In experiments on CdTe (F-43m), the volume is 34.01 Å³/atom (diffraction). Within r²SCAN, wurtzite CdTe in P63mc is found to have a volume of 35 A^3/atom.
Within HSE, Al<sub>2</sub>PtMo<sub>4</sub>Nb in Pm is found to have a calculated band gap E<sub>g</sub> of 0.0 eV.
Within GGA-PBEsol, Cu<sub>3</sub>V in Pmmn (remark: without LO-TO splitting) is found to have a highest phonon wavenumber at q = 0 (without LO–TO splitting) of 284 cm⁻¹.
Within rVV10, VSn2PtSe8 in P3m1 (-0.8% uniaxial strain along [0001]) is found to have a near-Fermi-level density of states (DOS, window half-width ≈ 0.4 eV) of 0.384 states/eV per atom, a spin polarization around the Fermi energy of 56.58 % and a largest local magnetic moment (spin contribution) of 1.537 μB.
Within r²SCAN, Fe3CoMn2 in C2/m is found to have a near-Fermi-level density of states (DOS, window half-width ≈ 0.2 eV) of 1.188 states/eV per atom, a spin polarization around the Fermi energy of -5.73 % and a largest local magnetic moment (spin contribution) of 2.837 μB.
Within DD-r2SCANH, BaSrTe2O8 in P-3m1 is found to have a calculated band gap E<sub>g</sub> of 6.8 eV.
Lu<sub>2</sub>O<sub>2</sub>Cl<sub>5</sub> in Cmmm (same cell size and shape as U<sub>2</sub>O<sub>2</sub>Cl<sub>5</sub>) was studied in LDA+U, where its calculated band gap E<sub>g</sub> equals 0.0 eV.
Within PET-OMAD-S (machine-learned potential), SrSc4Ga5 in P4/mmm (remark: without LO-TO splitting) is found to have a highest phonon wavenumber at q = 0 (without LO–TO splitting) of 234 cm⁻¹.
Ga<sub>3</sub>Ni<sub>12</sub>Ir in P4/mmm was studied in MACE-MPA-0 (machine-learned potential), where its formation energy from the elements equals -0.2 eV/atom.
Ni<sub>9</sub>PtFe<sub>2</sub> in P4/mmm was studied in MACE-MPA-0 (machine-learned potential), where its K<sub>0</sub> equals 212 GPa.
Within r²SCAN, CaSrN<sub>4</sub> in C2 (external pressure of 4 GPa) is found to have a longest N–neighbour distance in the first coordination sphere of 1.234 Å and a ΔV/V<sub>0</sub> of -4.872 %.
Within DFT-LDA, Mg2CdBr6 in C2/m is found to have a calculated E<sub>g</sub> (direct) of 3.227 eV.
TaBAsO in P4/nmm was studied in r²SCAN, where its formation energy from the elements equals -0.3 eV/atom.
Within MACE-MPA-0 (machine-learned potential), Al<sub>7</sub>Cd in Fm-3m (remark: without LO-TO splitting) is found to have a highest phonon wavenumber at q = 0 (without LO–TO splitting) of 273 cm⁻¹.
Within vdW-DF-C09, WHfZr<sub>4</sub>N<sub>6</sub> in C2/m (remark: doubtful: it includes the strain energy of another functional's geometry) is found to have a formation energy from the elements of -1.6 eV/atom.
Within r2SCAN+rVV10, Hf<sub>2</sub>In<sub>2</sub>O<sub>7</sub> in C2/m is found to have a volume of 15 A^3/atom.